CoMo2NiTi4 in I4/mmm | rev-vdW-DF2 | formation energy: -0.28 eV per atom
Cu2SSe2Si in Cmc21 | HSE06 | theoretical band gap: 1.98 eV
MgSSe2Zn2 in Imm2, (100) slab, 9.9 Å thick layer | r²SCAN | electron affinity: 3.36 eV
Al2BaS2Se2 in Cccm, arsenic dopant on a sulfur site, 1 out of 8 | GGA-PBEsol | substitution energy: 2.93 eV
BeSiTe4Tl2 in I-42m, (100) slab, 4.2 Å thick layer | HSE06 | theoretical smallest direct gap: 1.004 eV
Bi3Nb4SbSi4 in I4mm | PET-OMat-S (machine-learned potential) | transverse speed of sound in a polycrystal: 2.974 km/s | elastic Debye temperature: 363.4 K
trirutile-type MgO6Ta2, antimony dopant on a tantalum site, 1 out of 8 | HSE06 | theoretical widest gap near the Fermi level: 4.575 eV | theoretical gap between filled and empty levels: 4.575 eV [measured: MgO6Ta2 (P42/mnm): optical gap 4.28 eV (at an unstated temperature, from the absorption edge in transmission, on a single crystal)]
S7Y5 in C2/m | AM05 | density of states within about 0.4 eV of the Fermi level: 0.174 states/eV per atom
Al2Au8Mg in P-1 | r²SCAN | lattice constant a: 4.859 Å | lattice constant b: 6.027 Å | lattice constant c: 7.443 Å
Br4CaRb2 in C2/m, (110) slab, 8.2 Å thick layer | GGA-PBEsol | surface energy: 0.18 J/m²
Ir3Y2Zn in R-3m | TM | density of states within about 0.4 eV of the Fermi level: 0.731 states/eV per atom
CuSeY2 in P21/m | HSE06 | density of states within about 0.4 eV of the Fermi level: 0.480 states/eV per atom
NaSrCuF6 in P312, neutral F vacancy, 27-atom cell | DD-r2SCANH | theoretical gap between filled and empty levels: 6.053 eV | net spin moment of the cell: 5 μB | largest spin moment on one atom: 1.468 μB
W2S2SeTe in P3m1, Sb substituting for Te (site 1 of 2), 1 in 8 | rev-vdW-DF2 (remark: doubtful: it includes the strain energy of another functional's geometry) | substitution energy: 0.62 eV
As2Ga5N3 in C2 | LDA (remark: doubtful: it includes the strain energy of another functional's geometry) | formation energy: -0.40 eV per atom
In2S4Sc in Imma, neutral copper in an interstitial position, supercell of 28 atoms | optB88-vdW | density of states within about 0.4 eV of the Fermi level: 0.285 states/eV per atom